| formula | symmetry | case | method | remark | result | measured |
|---|---|---|---|---|---|---|
| zinc blende ZnSe | - | biaxial ε∥ = -1%, (001) plane | PET-OMat-S+D3(BJ) (machine-learned potential) | - | strain energy Es 1.073 meV per atom; average in-plane stress (tensile positive) -0.768 GPa | - |
| AgPtCu | P3m1 | - | PET-OMat-S (machine-learned potential) | - | lowest Γ-point phonon frequency excluding acoustic modes (imaginary reported as negative) 65.01 cm⁻¹ | - |
| lutetium tantalate (LuTaO4) | P-4m2 | 10 GPa | HSE06@PBE | - | calculated bandgap energy 4.50 eV | - |
| Ta3NbN4O4 | Cm | biaxial ε∥ = +2%, (001) plane | vdW-DF-C09 | - | average volume per atom 13.8 Å^3/atom | - |
| MgZn4O5 | I-4m2 | biaxial ε∥ = +3%, (110) plane | DFT-PBEsol | - | directional harmonic mean hole mass ⟨1/mh*⟩⁻¹ 0.516 m0; strain energy Es 5.766 meV per atom; average in-plane stress (tensile positive) 2.546 GPa | - |
| CuPt-ordered In2AsSb | R3m | - | DFT-PBEsol | - | average volume per atom 31.4 Å^3/atom | - |
| KCr3TaO9 | Pmn21 | - | PBE+U | - | magnetization M 0.43 μ_B/atom | - |
| SnSiO4 | Cmmm | - | PBE0 | - | calculated bandgap energy 4.81 eV | - |
| Cs3AuSe | P63/mmc | at the lattice parameters of Cs3AuS | DFT-PBEsol | - | calculated bandgap energy 1.54 eV | - |
| PdTe2 | P-3m1 | - | DFT-PBEsol | without LO-TO splitting | maximum zone-center phonon frequency (no LO-TO splitting) 185 cm⁻¹ | - |
| Pb3HgSnS5 | I4mm | - | vdW-DF-cx | - | average volume per atom 25.1 Å^3/atom | - |
| AuInCl4 | R-3m | - | DFT (r2SCAN) | - | calculated bandgap energy 0.00 eV | - |
| CrTiCN | Cm | biaxial ε∥ = +1.2%, (001) plane | SCAN | - | calculated bandgap energy 0.00 eV | - |
| LiSbSe2 | Cmme | - | DFT-PBE | - | ΔHf -0.62 eV atom⁻¹ | - |
| GeSc2Se2Te2 | I-4m2 | biaxial ε∥ = -3.6%, (001) plane | DFT-PBE | - | calculated bandgap energy 0.15 eV | - |
| Sr2HfPbO6 | P4/mmm | - | HSE06@PBE | - | calculated lowest direct band-gap energy E_dir 3.269 eV | - |
| WNbCN | R3m | - | DFT (LDA) | - | calculated bandgap energy 0.00 eV | - |
| PtSSe | P3m1 | +1% uniaxial strain along [1-100] | PBE+D3(BJ) | - | average volume per atom 18.4 Å^3/atom | - |
| hafnium titanate (HfTiO4) | I-4m2 | biaxial ε∥ = +1%, (001) plane | LDA+U | - | strain energy Es 2.408 meV per atom; average in-plane stress (tensile positive) 3.166 GPa | - |
| α-cristobalite silicon dioxide | - | - | DFT-PBEsol | - | calculated bandgap energy 5.52 eV | SiO2 (phase not stated): band gap 9.0 eV (indirect) |
| Ta5W2C7 | R-3m | [1-100] axis strained uniaxially by +2% | DFT-PBE | - | average volume per atom 11.1 Å^3/atom | - |
| Cr4V2O13 | Fmmm | - | PBE+U | - | largest local spin magnetic moment μ_spin 2.430 μ_B | - |
| PtCo3GeSi3 | Pm | - | DFT-PBE | - | average volume per atom 13.0 Å^3/atom | - |
| zinc blende mercuric selenide | F-43m | - | DFT (LDA) | - | average volume per atom 28.0 Å^3/atom | volume 28.15 Å³/atom (diffraction) |
| indium(III) oxide (In2O3) | Pnma | - | r2SCAN+D4 | doubtful: it includes the strain energy of another functional's geometry | ΔHf -1.71 eV atom⁻¹ | In2O3 (Ia-3): formation enthalpy -930.9 kJ/mol (298 K) |
| LuScO2I2 | P4mm | at the lattice parameters of LuScO2Br2 | PBE+D3(BJ) | - | lowest Γ-point phonon frequency excluding acoustic modes (imaginary reported as negative) 72.44 cm⁻¹; mean electronic dielectric constant ε∞ 6.244; n_avg (long-wavelength limit, mean over directions) 2.499; linear birefringence (e-ray index minus o-ray index) -0.180 | - |
| Y2ScAlO6 | P-6m2 | - | SevenNet-0 (machine-learned potential) | - | lowest Γ-point phonon frequency excluding acoustic modes (imaginary reported as negative) 97.14 cm⁻¹ | - |
| K2AgBr3 | P-3m1 | - | DFT (LDA) | - | ΔHf -1.47 eV atom⁻¹ | - |
| L10 PdFe | - | AFM stacking of FM (110) layers | DFT-PBEsol | - | largest local spin magnetic moment μ_spin 2.740 μ_B; relative energy vs. the run started from ferromagnetic order 310.5 meV per Fe atom | PdFe (P4/mmm): ordered moment 3.01 μB (for Fe, extrapolated from room temperature to 0 K, by neutron diffraction) |
| galena (lead(II) sulfide) | Fm-3m | - | DFT-PBEsol | - | a 5.902 Å; ρ_calc 7.731 g cm⁻³; mean nearest-neighbour distance 2.951 Å | a = 5.94 Å (300 K), density 7.5 g/cm³ (cubic) |
| Zn3SiO5 | P4/nmm | biaxial ε∥ = +0.5%, (001) plane | DFT (LDA) | - | calculated bandgap energy 1.80 eV | - |
| Ca2TiNbO6 | P4/mmm | at the lattice parameters of Sr2TiNbO6 | DFT-PBE | - | mean nearest-neighbour distance 2.133 Å; avg. NN distance at the Ca site (12 neighbors) 2.837 Å | - |